compound & space group & case & theory & result & lab value \\
\hline
VMo3Au2 & P1 & - & DFT (PBEsol) & density of electronic states g(E) within roughly 0.2 eV on either side of the Fermi level 0.728 states/eV per atom & - \\
In2Te3 & Fmm2 & - & DFT-LDA & density of electronic states g(E) within roughly 0.2 eV on either side of the Fermi level 0.364 states/eV per atom & - \\
Pd$_{2}$NiSn$_{4}$ & R$\bar{3}$m & - & rev-vdW-DF2 & density of electronic states g(E) within roughly 0.2 eV on either side of the Fermi level 0.386 states/eV per atom & - \\
Cu$_{2}$InGa$_{4}$ & C2/m & +3% biaxial strain in the (100) plane & SOGGA & density of electronic states g(E) within roughly 0.2 eV on either side of the Fermi level 0.358 states/eV per atom; mean in-plane stress σ$_{∥}$ (positive = tensile) 2.341 GPa & - \\
Fe$_{3}$Zn & R$\bar{3}$m & - & optPBE-vdW & density of electronic states g(E) within roughly 0.2 eV on either side of the Fermi level 1.098 states/eV per atom; Fermi-surface average of v$_{F}$ 2.514 10⁵ m/s; spin polarization ratio near the Fermi energy 12.24 %; maximum atom-resolved spin moment 1.650 Bohr magnetons; E$_{MAE}$ (easy axis > 0) -0.047 meV/atom; magnetocrystalline anisotropy energy density (positive for an easy axis) -0.656 MJ/m³ & - \\
Ta4Pt5Pd & P4/mmm & +4.5% uniaxial strain along [100], other dimensions held & r²SCAN+rVV10 & density of electronic states g(E) within roughly 0.2 eV on either side of the Fermi level 0.681 states/eV per atom; σ$_{uniaxial}$ (tensile > 0) 14.71 GPa & - \\
Sn$_{2}$TiS$_{4}$Se$_{2}$ & C2/m & - & DFT (PBEsol) & density of electronic states g(E) within roughly 0.2 eV on either side of the Fermi level 0.200 states/eV per atom & - \\
ScFe5 & P6/mmm & +1.5% shear strain between [1-100] and [11-20] & r2SCAN meta-GGA & density of electronic states g(E) within roughly 0.2 eV on either side of the Fermi level 0.827 states/eV per atom; spin polarization ratio near the Fermi energy -64.27 %; maximum atom-resolved spin moment 2.649 Bohr magnetons; elastic strain energy 0.567 meV/atom; shear component of the stress tensor 0.867 GPa & - \\
MgHg$_{2}$ZnO$_{4}$ & Pmm2 & on the lattice of MgCd2ZnO4 & HSE06+D3(BJ) & density of electronic states g(E) within roughly 0.2 eV on either side of the Fermi level 0.060 states/eV per atom & - \\
NpAs & Fm-3m & - & HSE06 hybrid DFT & density of electronic states g(E) within roughly 0.2 eV on either side of the Fermi level 0.636 states/eV per atom; spin polarization ratio near the Fermi energy 70.77 %; maximum atom-resolved spin moment 3.434 Bohr magnetons & ordered moment = 2.5 μB (for Np) \\
MgCd$_{3}$Se$_{3}$Te & Pmm2 & - & SCAN & density of electronic states g(E) within roughly 0.2 eV on either side of the Fermi level 0.121 states/eV per atom & - \\
HgSnS & Cmcm & - & DFT-LDA & density of electronic states g(E) within roughly 0.2 eV on either side of the Fermi level 0.095 states/eV per atom & - \\